## GaAl2P2Sb (space group I-4m2), at 2 GPa
PBEsol+D3 results
calculated minimum direct band gap: 1.004 eV

## Al₃PSb₂ (space group #44), (001) biaxial strain, ε = +3%
DD-r2SCANH results
calculated minimum direct band gap: 1.671 eV

## MgHgZn₂Te₄ (space group #121)
B1WC results
calculated minimum direct band gap: 1.720 eV

## Ca₃N₂ (space group #164), (101̄0) biaxial strain, ε = -2.4%
SOGGA results
strain energy Es: 2.860 meV per atom
mean in-plane normal stress in the tension-positive convention: -1.016 GPa

## Mg3GeSe4 (space group I-42m), on the lattice of Mg3SnSe4
rMS-RPBEl results
calculated bandgap: 1.65 eV

## Cd₃HgSe₄ (space group #121)
PET-OMAD-S (machine-learned potential) results
remark: without LO-TO splitting
highest Γ-point phonon frequency: 190 cm⁻¹

## Au₂Cu₃ (space group #139), at p = 3 GPa
HSE06 results
DOS within ~0.2 eV of EF: 0.225 states/eV per atom

## MgNb₂Ni₃ (space group #123), in the unit cell of MgNb₂Ir₃
LDA results
DOS within ~0.2 eV of EF: 1.103 states/eV per atom

## CsNaZn₂P₂ (space group #99)
HSE06 results
minimum optical phonon frequency ω_min at the Γ point (imaginary modes negative): 61.83 cm⁻¹

## PbB₂ZrO₆ (space group #148)
r²SCAN results
lattice parameter along the a axis: 5.080 Å
lattice parameter c: 16.66 Å
density: 5.565 g/cm3
average nearest-neighbor distance ⟨dNN⟩: 1.570 Å
mean shortest distance from O to any other atom: 1.374 Å

## Au₅Sn (space group #2)
rMS-RPBEl results
DOS within ~0.4 eV of EF: 0.321 states/eV per atom

## ZrTi5C6 (space group P4/mmm)
PBEsol results
e-ph resistivity at 300 K (I ∥ ab): 16.44 micro-ohm cm
300 K lattice-scattering resistivity along c: 16.80 micro-ohm cm
e-ph coupling constant: 0.194
average distance an electron travels between collisions at 300 K: 18.92 nm

## KAuO₂ (space group #63), (001)-plane biaxial strain: +1.5%, cell clamped out of plane
PBEsol+D3(BJ) results
calculated minimum direct band gap: 1.895 eV

## TaPt (space group #63), (010) biaxial strain, ε = +3%
LDA results
calculated bandgap: 0.00 eV
measured: unstrained TaPt (phase not stated): band gap = 0 eV (a metal, no gap)

## Ta2Mn (space group I4/mmm)
HSE03+SOC results
remark: without LO-TO splitting
highest Γ-point phonon frequency: 279 cm⁻¹

## CaTaNbO6 (space group Cm)
r²SCAN results
atomic volume: 13.8 Å3/atom

## MgSiPAs (space group #9)
MACE-MPA-0+D3(BJ) (machine-learned potential) results
G_Hill: 24.97 GPa
Young's modulus (Voigt–Reuss–Hill average): 67.78 GPa
polycrystalline Poisson's ratio ν (Hill average): 0.357
vL (polycrystal): 6.100 km s⁻¹
transverse elastic wave velocity in the polycrystal: 2.874 km s⁻¹
Debye temperature from elastic constants: 345.1 K

## defect chalcopyrite MgGa₂Se₄
vdW-DF3-opt2 results
calculated bandgap: 1.72 eV
measured: band gap = 2.96 eV (defect chalcopyrite-like, tetragonal, powder, 300 K, UV-Vis-NIR diffuse reflectance)

## WSi₂C₃ (space group #156)
HSE06 results
DOS within ~0.2 eV of EF: 0.189 states/eV per atom

## Pd₅Pb₇ (space group #107)
HSE06 results
atomic volume: 23.1 Å3/atom

## LiAgInCl3 (space group Imm2)
WC results
remark: doubtful: it includes the strain energy of another functional's geometry
E_mix (ref. Li₂InCl₃ and Ag₂InCl₃, both Immm): 9.853 meV per atom

## RbCs₄AuP₂ (space group #166)
HSE03 results
elastic stiffness constant C13: 5.17 GPa
elastic stiffness constant C33: 43.04 GPa
elastic stiffness constant C44: 3.83 GPa
polycrystalline Poisson's ratio ν (Hill average): 0.336
vL (polycrystal): 2.275 km s⁻¹
transverse elastic wave velocity in the polycrystal: 1.130 km s⁻¹

## L12 NiPt₃ (space group #221)
r2SCAN+SOC results
DOS within ~0.2 eV of EF: 1.339 states/eV per atom
largest single-site spin moment (m_max): 0.970 μ_B
largest single-atom μ_orb (magnitude): 0.078 μ_B

## B1 GaN
PET-OMat-S (machine-learned potential) results
atomic volume: 9.8 Å3/atom
measured: GaN (P63mc): volume = 11.52 Å³/atom (diffraction)